{"compound": "CeCu2SiGe", "space_group": "I4mm", "system": "+0.8% biaxial strain in the (100) plane", "method": "DFT-PBEsol", "largest on-site spin moment [μ_B]": 0.299, "ΔE vs. the undeformed cell [meV per atom]": 1.751, "average in-plane normal stress (+ tensile, − compressive) [GPa]": 1.861}
{"compound": "MnFe2F9", "space_group": "#12", "method": "PBE+U", "largest on-site spin moment [μ_B]": 4.470}
{"compound": "CuMnO2", "space_group": "P-1", "method": "DFT-HSE06", "largest on-site spin moment [μ_B]": 3.748, "measured": "ordered moment = 3.05 μB (triclinic, magnetically ordered, powder, for Mn, earlier neutron diffraction)"}
{"compound": "rutile cobalt(II) fluoride", "method": "PBE+U", "remark": "not the ground state", "largest on-site spin moment [μ_B]": 2.756, "measured": "ordered moment = 2.57 μB (for Co, at a low temperature)"}
{"compound": "Ba3Sn2RuO9", "space_group": "#164", "method": "DFT-r2SCAN", "largest on-site spin moment [μ_B]": 1.444}
{"compound": "AgCrP2Se6", "system": "2D sheet", "method": "DFT-HSE06", "largest on-site spin moment [μ_B]": 3.126}
{"compound": "Hf9Mn6CoIn14", "space_group": "#225", "method": "DFT-PBE", "largest on-site spin moment [μ_B]": 0.910}
{"compound": "normal spinel manganese gallate", "system": "+3% [110] uniaxial strain, lateral dimensions fixed", "method": "DFT-PBEsol", "largest on-site spin moment [μ_B]": 4.355, "ΔE vs. the undeformed cell [meV per atom]": 7.525, "uniaxial stress (+ tensile, − compressive) [GPa]": 7.773, "measured": "unstrained MnGa2O4 (cubic, Fd-3m): ordered moment = 3.6 μB (for Mn, 4.2 K)"}
{"compound": "MnVAs2Br2", "space_group": "#6", "system": "+1.5% [010]/[001] shear strain", "method": "DFT-PBEsol", "largest on-site spin moment [μ_B]": 2.952, "ΔE vs. the undeformed cell [meV per atom]": 0.438, "shear stress component [GPa]": 0.465}
{"compound": "MnPS3 (manganese phosphorus trisulfide)", "space_group": "#12", "system": "biaxial ε_∥ = +1.5%, (001) plane", "method": "DFT (LDA)", "largest on-site spin moment [μ_B]": 4.176, "measured": "unstrained MnPS3 (monoclinic layered, antiferromagnetic, C2/m): ordered moment = 4.43 μB (for Mn, neutron powder diffraction)"}
{"compound": "CaNiSnO4", "space_group": "Pnma", "method": "DFT-r2SCAN", "largest on-site spin moment [μ_B]": 1.660}
{"compound": "CrVO3F2", "space_group": "Cmcm", "method": "DFT-r2SCAN", "largest on-site spin moment [μ_B]": 2.840}
{"compound": "EuSb2S4", "space_group": "Pnma", "method": "PBE+U", "largest on-site spin moment [μ_B]": 6.720}
{"compound": "TlCoVO4", "space_group": "#8", "method": "PBE+U", "largest on-site spin moment [μ_B]": 2.710}
{"compound": "Sr2TiMnO6", "space_group": "#225", "method": "DFT-PBEsol", "remark": "not the ground state", "largest on-site spin moment [μ_B]": 2.311}
{"compound": "BaSrMn2O6", "space_group": "#187", "system": "-2.4% axial strain in the [1-100] direction", "method": "LDA+U", "remark": "not the ground state", "largest on-site spin moment [μ_B]": 2.995}
{"compound": "Ca3ZnCrO6", "space_group": "#167", "method": "DFT-r2SCAN", "largest on-site spin moment [μ_B]": 1.930}
{"compound": "EuGaAl3", "space_group": "#119", "system": "(001) in-plane biaxial strain of +2%, no out-of-plane cell relaxation", "method": "LAK", "largest on-site spin moment [μ_B]": 6.419}
{"compound": "RbSrMnO3", "space_group": "#64", "method": "PBE+U", "largest on-site spin moment [μ_B]": 3.820}
{"compound": "MnS (manganese sulfide)", "space_group": "#119", "method": "DFT-PBEsol", "largest on-site spin moment [μ_B]": 3.754, "measured": "MnS (α, Fm-3m): ordered moment = 5 μB (for Mn, 4.2 K)"}
{"compound": "Pb2NiMoO6", "space_group": "#225", "method": "HSEsol", "largest on-site spin moment [μ_B]": 1.715}
{"compound": "MnZnTe2", "space_group": "#8", "system": "biaxial ε_∥ = +0.75%, (010) plane", "method": "DFT (LDA)", "largest on-site spin moment [μ_B]": 4.587}
{"compound": "La2Cr2GeO9", "space_group": "#12", "method": "DFT-r2SCAN", "largest on-site spin moment [μ_B]": 2.350}
{"compound": "epsilon-HFeO2", "method": "HSE03", "largest on-site spin moment [μ_B]": 4.050, "measured": "HFeO2 (goethite, Pnma): ordered moment = 3.8 μB (for Fe)"}